Calculated properties

[DFT-LDA] Ga₂In₂PAs₃ (Cc), P1 order with 58% unlike pairs (remark: doubtful: the gap is so narrow that the bands may be crossed or inverted): calculated electronic band gap = 0.02 eV
[r²SCAN+D3(BJ)] C5H4N2O3S2 (P-1), at 2 GPa: volume per atom = 9.9 A^3/atom [observed: C5H4N2O3S2 (P-1) at ambient pressure: volume 11.38 Å³/atom (293 K, diffraction)]
[GGA-PBEsol] CdHg3S2TeSe (Imm2), Imm2 order with 50% unlike pairs: calculated electronic band gap = 0.00 eV
[DFT-LDA] AgPt₆Sc (P4/mmm): calculated electronic band gap = 0.00 eV